Computed values

## Cr2Tl [I4/mmm]
PET-MAD-S 1.6 (machine-learned potential) results
remark: without LO-TO splitting
maximum zone-center phonon frequency (no LO-TO splitting): 278 cm-1

## KCuH3 [I4/mcm], uniaxial strain ε = -1.2% along [110]
DFT (r2SCAN) results
remark: doubtful: the cells may differ in a second way, such as a distortion that only some of them made, so their differences needn't come from the stated change; without LO-TO splitting
maximum zone-center phonon frequency (no LO-TO splitting): 1659 cm-1

## Y2BiO2 [I4/mmm]
DFT (LDA) results
remark: without LO-TO splitting
maximum zone-center phonon frequency (no LO-TO splitting): 559 cm-1

## rock-salt lithium chloride, (110) biaxial strain, ε = +1%
DFT-PBEsol results
remark: without LO-TO splitting
maximum zone-center phonon frequency (no LO-TO splitting): 205 cm-1
measured: LiCl (Fm-3m): highest zone-centre phonon 201 cm⁻¹ (film, far-infrared transmission)

## ordered MnS0.5Se0.5 [R-3m], (0001) biaxial strain, ε = +3%
SevenNet-0 (machine-learned potential) results
remark: without LO-TO splitting
maximum zone-center phonon frequency (no LO-TO splitting): 228 cm-1

## ordered Si0.75Ge0.25 [P-4m2]
DFT-PBEsol results
remark: without LO-TO splitting
maximum zone-center phonon frequency (no LO-TO splitting): 486 cm-1
measured: Si0.75Ge0.25 (diamond-type random alloy, Fd-3m): highest zone-centre phonon 502 cm⁻¹ (film, 300 K, Raman scattering)

## AlVO3 [Pm-3m]
DFT-PBEsol results
remark: without LO-TO splitting
maximum zone-center phonon frequency (no LO-TO splitting): 905 cm-1

## SnSiO4 [Cmmm], -4.5% biaxial strain in the (100) plane
DFT-PBEsol results
remark: without LO-TO splitting
maximum zone-center phonon frequency (no LO-TO splitting): 945 cm-1

## ordered Hf0.5Zr0.5O2 [Cmmm], uniaxial strain ε = +1% along [001]
DFT-PBE results
remark: without LO-TO splitting
maximum zone-center phonon frequency (no LO-TO splitting): 761 cm-1

## PbTiO2Te [Pmm2]
SevenNet-l3i5 (machine-learned potential) results
remark: without LO-TO splitting
maximum zone-center phonon frequency (no LO-TO splitting): 776 cm-1

## SbGaPAs [R3m]
PET-MAD-S 1.6 (machine-learned potential) results
remark: without LO-TO splitting
maximum zone-center phonon frequency (no LO-TO splitting): 392 cm-1

## boron nitride, free-standing 2D crystal
GFN1-xTB (tight binding) results
remark: without LO-TO splitting
maximum zone-center phonon frequency (no LO-TO splitting): 1254 cm-1

## wurtzite Si0.5Ge0.5 [P63mc]
DFT (r2SCAN) results
remark: without LO-TO splitting
maximum zone-center phonon frequency (no LO-TO splitting): 413 cm-1
measured: Si0.5Ge0.5 (diamond-type random alloy, Fd-3m): highest zone-centre phonon 490 cm⁻¹ (film, 300 K, Raman scattering)

## strontium hexaboride [Pm-3m]
DFT-PBEsol results
remark: without LO-TO splitting
maximum zone-center phonon frequency (no LO-TO splitting): 1223 cm-1

## InGaPAs [R3m], +1.5% uniaxial strain along [0001], other dimensions held
DFT-PBEsol results
remark: without LO-TO splitting
maximum zone-center phonon frequency (no LO-TO splitting): 307 cm-1

## SnSi2 [I-4m2], (110) biaxial strain, ε = +0.8%
DFT-PBEsol results
remark: without LO-TO splitting
maximum zone-center phonon frequency (no LO-TO splitting): 432 cm-1

## AgAuS [Cmcm]
optB88-vdW results
remark: doubtful: it relaxed to a cell whose proportions differ from the given one's by over 8%; without LO-TO splitting
maximum zone-center phonon frequency (no LO-TO splitting): 258 cm-1

## Sc2AlRuO6 [R3]
SevenNet-0 (machine-learned potential) results
remark: without LO-TO splitting
maximum zone-center phonon frequency (no LO-TO splitting): 612 cm-1

## indium monotelluride [R3m]
DFT (LDA) results
remark: without LO-TO splitting
maximum zone-center phonon frequency (no LO-TO splitting): 208 cm-1

## 4H-silicon carbide, (10-10) biaxial strain, ε = -0.5%
DFT-PBEsol results
remark: without LO-TO splitting
maximum zone-center phonon frequency (no LO-TO splitting): 916 cm-1
measured: unstrained SiC (3C (zinc blende), F-43m): highest zone-centre phonon 797.5 cm⁻¹ (292 K, FTIR reflectance)

## A15 Zr3Sn
DFT (r2SCAN) results
remark: without LO-TO splitting
maximum zone-center phonon frequency (no LO-TO splitting): 237 cm-1

## CaZnO2 [R3m]
MACE-MPA-0 (machine-learned potential) results
remark: without LO-TO splitting
maximum zone-center phonon frequency (no LO-TO splitting): 481 cm-1

## cinnabar mercuric telluride, (0001) biaxial strain, ε = +0.5%
DFT-PBE results
remark: without LO-TO splitting
maximum zone-center phonon frequency (no LO-TO splitting): 169 cm-1
measured: HgTe (zinc blende, F-43m): highest zone-centre phonon 116 cm⁻¹ (film, 1.5 K, resonant Raman scattering)

## ordered Hg0.5Zn0.5Se0.5Te0.5 [R3m], uniaxial strain ε = -3% along [0001]
DFT-PBE results
remark: without LO-TO splitting
maximum zone-center phonon frequency (no LO-TO splitting): 204 cm-1